First-principles data

1. N1 Ti1 W1 [P31m, #157]: PET-MAD-S 1.6 (machine-learned potential) K0 251 GPa
2. Ge1 Si7 [Pm, #6], applied [010]–[100] shear of +4.5%: LDA ΔE vs. the undeformed cell 5.994 meV/atom, shearing stress (τ) 2.123 GPa
3. Mo2 Nb2 S5 Se3 [P3m1, #156]: PBE+D3(BJ) mass per unit volume 5.686 g/cm^3, mean nearest-neighbor separation 2.464 Å, cell length a 3.268 Å, unit cell dimension c 24.46 Å, mean Mo-site bond distance (CN = 6) 2.450 Å
4. Ba1 Cu3 O12 V4 [R-3, #148]: r2SCAN maximum spin magnetic moment on a single atom 1.050 Bohr magnetons
5. Au2 Cu2 In3 Sn1 [Pmm2, #25], ε_biax = +0.5% in the (001) plane: optB88-vdW electronic density of states near the Fermi level (within about 0.2 eV) 0.336 states/eV per atom
6. Al1 Cs2 Ga1 S4 [C2, #5], ε_biax = +1.2% in the (001) plane: GW (G0W0 from PBEsol) theoretical minimum direct band gap 4.933 eV
7. thallium(III) arsenate [I-4, #82]: LDA (remark: doubtful: it relaxed to a cell whose proportions differ from the given one's by over 8%) theoretical band gap 1.31 eV
8. S1 Se6 Tl8 W1 [P3m1, #156]: rVV10 electronic density of states near the Fermi level (within about 0.4 eV) 0.491 states/eV per atom
9. titanium(III) oxide [R3m, #160]: MACE-MPA-0 (machine-learned potential) mean atomic volume 11.1 A^3/atom; vs experimental value: Ti2O3 (R-3c): volume 10.53 Å³/atom (diffraction)
10. Al3 N4 Y1 [Cmmm, #65], ε_biax = +1.5% in the (001) plane: PBE longest Al bond length in the first coordination shell 2.188 Å, strain perpendicular to the (001) plane -0.659 %
11. RbKFeF4 [P4/mmm]: r2SCAN theoretical band gap on the k-point mesh, which may exceed the true gap (0 if below 0.1 eV) 1.29 eV
12. hafnium germanate [Pmmn, #59]: PBE (remark: without LO-TO splitting) maximum zone-center phonon frequency (no LO-TO splitting) 681 1/cm
13. MgCu6O7 [C2/m]: PBEsol mean Cu-site bond distance (CN = 6) 2.095 Å
14. As2 Ga6 P3 Sb1 [P3m1, #156]: GFN1-xTB (tight binding) (remark: without LO-TO splitting) maximum zone-center phonon frequency (no LO-TO splitting) 341 1/cm
15. Au1 In3 Ni2 [Cmmm, #65]: PBE cell length a 5.655 Å, unit-cell edge length b 9.173 Å, unit cell dimension c 4.486 Å, mass per unit volume 9.403 g/cm^3, mean nearest-neighbor separation 2.695 Å, distance from gold to the closest atom in its first coordination shell 2.694 Å
16. Ba1 O2 Sn1 [P4mm, #99]: optB88-vdW (remark: without LO-TO splitting) maximum zone-center phonon frequency (no LO-TO splitting) 291 1/cm
17. Nb1 O8 V2 W1 [P2/m, #10]: revPBE electronic density of states near the Fermi level (within about 0.4 eV) 0.482 states/eV per atom, spin polarization near the Fermi level 74.36 %, maximum spin magnetic moment on a single atom 1.666 Bohr magnetons
18. Pb2ScTaO6 [P4/mmm]: PBE theoretical minimum direct band gap 2.075 eV
19. Ga1 In1 N4 Sc2 [R3m, #160], ε_biax = +3% in the (0001) plane: PBE cell length a 3.539 Å, unit cell dimension c 32.89 Å, mass per unit volume 4.614 g/cm^3, mean nearest-neighbor separation 2.083 Å, distance from gallium to the closest atom in its first coordination shell 1.951 Å, longest Ga bond length in the first coordination shell 2.123 Å
20. TiNbCN [R3m]: r2SCAN mean atomic volume 10.4 A^3/atom
21. V2SbTe2 [P63/mmc]: r2SCAN (remark: doubtful: it includes the strain energy of another functional's geometry) formation enthalpy -0.35 eV atom⁻¹
22. Cd2 Cl1 Sb1 [P3m1, #156]: PBEsol softest optical mode frequency at q = 0 (negative if unstable) 45.38 1/cm
23. Ge4 Si3 Ti1 [P-43m, #215]: GW (G0W0 from PBEsol) theoretical minimum direct band gap 0.835 eV
24. Bi3 In3 Sb1 Tl1 [Amm2, #38], under biaxial strain of +3% in the (001) plane, other dimensions fixed: LDA electronic density of states near the Fermi level (within about 0.2 eV) 0.391 states/eV per atom